* CaZrNP in R3m: DFT-PBE lattice parameter a 3.532 Å, length of lattice vector c 18.84 Å, crystallographic density Dx 4.314 g/cm^3, average nearest-neighbor distance ⟨dNN⟩ 2.466 Å, min. internuclear distance 2.311 Å
* C54 TiGe2 in Fddd: DFT-PBEsol lattice parameter a 5.001 Å, lattice parameter b 8.525 Å, length of lattice vector c 8.719 Å, crystallographic density Dx 6.902 g/cm^3, average nearest-neighbor distance ⟨dNN⟩ 2.606 Å, min. internuclear distance 2.606 Å [experiment: a = 8.618, b = 5.037, c = 8.796 Å (powder XRD, on the paper's own axes), density = 6.69 g/cm³ (TiSi2 type, X-ray)]
* ordered In0.5Al0.5N in R3m, No. 160: DFT-PBE lattice parameter a 3.330 Å, length of lattice vector c 16.55 Å
* SnBi in Cmce, No. 64: DFT-PBEsol lattice parameter a 11.08 Å, lattice parameter b 6.383 Å, length of lattice vector c 6.483 Å, crystallographic density Dx 9.496 g/cm^3, average nearest-neighbor distance ⟨dNN⟩ 3.185 Å, min. internuclear distance 3.081 Å
* Mg3Cd3S5Se in P3m1, No. 156: DFT-PBEsol lattice parameter a 3.778 Å, length of lattice vector c 18.52 Å
* TaNb2P3 in Fdd2, No. 43, zirconium at the tantalum position (ZrTa), doped with 25% zirconium: DFT-r2SCAN lattice parameter a 4.733 Å, lattice parameter b 14.19 Å, length of lattice vector c 11.51 Å, average nearest-neighbor distance at the 6-coordinate dopant site 2.600 Å, per-atom volume change ΔV/V0 1.529 %
* t-ZrO2, lanthanum at the zirconium position (LaZr), 1 of 8 replaced: DFT-PBE lattice parameter a 3.686 Å, length of lattice vector c 5.344 Å, average nearest-neighbor distance at the 4-coordinate dopant site 2.403 Å, per-atom volume change ΔV/V0 4.783 %
* Ni3Fe in I4/mmm: DFT-PBE lattice parameter a 3.541 Å, length of lattice vector c 7.080 Å, crystallographic density Dx 8.678 g/cm^3, average nearest-neighbor distance ⟨dNN⟩ 2.503 Å, min. internuclear distance 2.503 Å
* Zr2CN in R-3m, No. 166: DFT-PBEsol lattice parameter a 3.262 Å, length of lattice vector c 15.98 Å
* rock-salt AgCl in Fm-3m, No. 225: DFT-PBE lattice parameter a 5.606 Å, crystallographic density Dx 5.404 g/cm^3, average nearest-neighbor distance ⟨dNN⟩ 2.803 Å, min. internuclear distance 2.803 Å [experiment: a = 5.556 Å (rock salt), density = 5.56 g/cm³ (cerargyrite, given as specific gravity)]
* LaTiSi2 in Pmc2_1, No. 26, niobium at the titanium position (NbTi), doped with 25% niobium: DFT-PBE lattice parameter a 3.732 Å, lattice parameter b 6.314 Å, length of lattice vector c 7.208 Å, average nearest-neighbor distance at the 6-coordinate dopant site 2.685 Å, per-atom volume change ΔV/V0 -0.097 %
* CaC2-type LaC2, boron at the carbon position (BC), 1 of 16 replaced: DFT-r2SCAN lattice parameter a 3.962 Å, length of lattice vector c 6.617 Å, mean dopant–nearest-neighbour distance 1.400 Å, per-atom volume change ΔV/V0 1.296 %
* TiSnSSe3 in Cm, No. 8: PBE+D3(BJ) lattice parameter a 13.38 Å, lattice parameter b 3.577 Å, length of lattice vector c 6.538 Å, crystallographic density Dx 5.274 g/cm^3, average nearest-neighbor distance ⟨dNN⟩ 2.547 Å, conventional-cell β 118.8 °
* AlMo3C2N2 in P-3m1, No. 164: DFT-r2SCAN lattice parameter a 2.890 Å, length of lattice vector c 10.88 Å
* HfZrSe2Te2 in Cm, No. 8: PBE+D3(BJ) lattice parameter a 14.29 Å, lattice parameter b 3.792 Å, length of lattice vector c 6.579 Å, crystallographic density Dx 7.161 g/cm^3, average nearest-neighbor distance ⟨dNN⟩ 2.734 Å, conventional-cell β 117.3 °
* Rb2LiFeF6 in P-3m1, No. 164: DFT-PBE lattice parameter a 6.077 Å, length of lattice vector c 5.130 Å, crystallographic density Dx 3.519 g/cm^3, average nearest-neighbor distance ⟨dNN⟩ 2.189 Å, min. internuclear distance 1.963 Å
* Te2Se in C2: r2SCAN+D3(BJ) (remark: doubtful) lattice parameter a 7.470 Å
* LiMnAs in P4/nmm, No. 129: DFT-PBEsol (remark: not the ground state) lattice parameter a 3.830 Å, length of lattice vector c 6.171 Å, crystallographic density Dx 5.019 g/cm^3, average nearest-neighbor distance ⟨dNN⟩ 2.432 Å, min. internuclear distance 2.374 Å [experiment: LiMnAs (LiMnP type, P4/nmm): density = 4.02 g/cm³ (measured density)]
* Ga2AlN3 in P3m1, No. 156, carbon at the nitrogen position (CN) (site 1 of 6), doped with 5.56% carbon: DFT-PBEsol lattice parameter a 3.159 Å, length of lattice vector c 15.47 Å, average nearest-neighbor distance at the 4-coordinate dopant site 1.957 Å, per-atom volume change ΔV/V0 0.741 %
* IrPt7 in Cmmm, Ag substituting for Ir, 1 in 4: DFT-PBEsol lattice parameter a 5.538 Å, lattice parameter b 11.07 Å, length of lattice vector c 3.909 Å, average nearest-neighbor distance at the 12-coordinate dopant site 2.782 Å, per-atom volume change ΔV/V0 0.439 %
* Fe3Co2Ni in P4/mmm, No. 123, platinum at the iron position (PtFe) (next to 4 Co, 6 Fe and 4 Ni), doped with 16.7% platinum: DFT-PBEsol lattice parameter a 2.671 Å, length of lattice vector c 9.495 Å, average nearest-neighbor distance at the 14-coordinate dopant site 2.693 Å, per-atom volume change ΔV/V0 2.924 %
* SiSe2 in Ibam, B substituting for Si, 8.33% B: PBE+D3(BJ) lattice parameter a 5.702 Å, lattice parameter b 9.599 Å, length of lattice vector c 5.801 Å, average nearest-neighbor distance at the 4-coordinate dopant site 2.078 Å, per-atom volume change ΔV/V0 -1.593 %
* CsZrBr3 in P63/mmc: DFT-PBEsol lattice parameter a 7.957 Å, length of lattice vector c 5.730 Å, crystallographic density Dx 4.903 g/cm^3, average nearest-neighbor distance ⟨dNN⟩ 2.938 Å, min. internuclear distance 2.765 Å
* WSiC2 in P6_3mc, No. 186, bismuth at the silicon position (BiSi), 1 of 8 replaced: DFT-PBE lattice parameter a 3.142 Å, length of lattice vector c 11.43 Å, average nearest-neighbor distance at the 4-coordinate dopant site 2.290 Å, per-atom volume change ΔV/V0 3.727 %